Computed values

[DFT-r2SCAN] Cd1 Mg3 Se4 (Cmmm): atomic volume = 21.1 Å^3/atom
[DFT-r2SCAN] B2 Ba1 Bi2 S8 Sr1 (Cm) (remark: doubtful: the cell and its end members may not have kept one structure): excess enthalpy over a mechanical mixture of C2/m BaBiBS4 and C2/m SrBiBS4 = 1.488 meV atom⁻¹
[DFT-HSE06] C1 Si3 Sn6 (R3m) (remark: doubtful: this method may have relaxed the cell to another structure than the given one): atomic volume = 26.4 Å^3/atom
[r2SCAN+rVV10] Ni2 Te1 (Cmcm), +0.5% isotropic strain within the (010) plane: cell length a = 3.618 angstrom, lattice parameter b = 15.72 angstrom, unit-cell edge length c = 3.658 angstrom, calculated density = 7.822 g/cm³, average nearest-neighbor distance = 2.458 angstrom, minimum first-shell coordination distance d_min of Te = 2.457 angstrom
[HSE06+BSE] In1 Lu1 Nb2 O8 (Cm) (remark: doubtful): EB of the lowest-lying direct exciton = 1.088 eV, energy of the first bright exciton = 4.637 eV, n at 589 nm including e–h interaction = 2.135
[DFT-PBEsol] Mg2AsP7 (P1), +1% biaxial strain in the (001) plane: atomic volume = 20.0 Å^3/atom
[SevenNet-l3i5 (machine-learned potential)] CaTaNO2 (P4mm): enthalpy of formation = -2.31 eV atom⁻¹
[DFT-PBEsol] Na2 Sn1 Sr1 Te4 (I-42m): isotropic shear modulus μ (Hill approximation) = 7.88 GPa, VRH Young's modulus = 21.40 GPa, elastic stiffness coefficient c11 = 38.86 GPa, elastic stiffness coefficient c12 = 15.45 GPa, elastic stiffness coefficient c13 = 17.65 GPa
[vdW-DF3-opt2] TiZn3 (P4/mmm): atomic volume = 14.3 Å^3/atom [measured: TiZn3 (Pm-3m): volume = 15.20 Å³/atom (diffraction)]
[PET-MAD-S 1.6 (machine-learned potential)] ZrMoN (P4/nmm): wavenumber of the lowest-lying optical phonon at the Brillouin zone centre (negative if imaginary) = 131.6 1/cm
[DFT-r2SCAN] Ca2 Pt3 Sn1 (R-3m): electronic DOS in a window of about ±0.2 eV centered on the Fermi energy = 0.447 states/eV per atom, free-carrier plasma energy averaged over all directions = 5.100 eV, ħω_p,ab = 4.034 eV, Drude plasma frequency for light polarized along c = 6.744 eV, (ρλ)_avg over directions = 13.10 10⁻¹⁶ Ω m², ρλ figure of merit for basal-plane transport = 18.76 10⁻¹⁶ Ω m²
[PET-OMAD-S (machine-learned potential)] kesterite-type Cu2ZnSnS4, +2.4% isotropic strain within the (001) plane: wavenumber of the lowest-lying optical phonon at the Brillouin zone centre (negative if imaginary) = 73.66 1/cm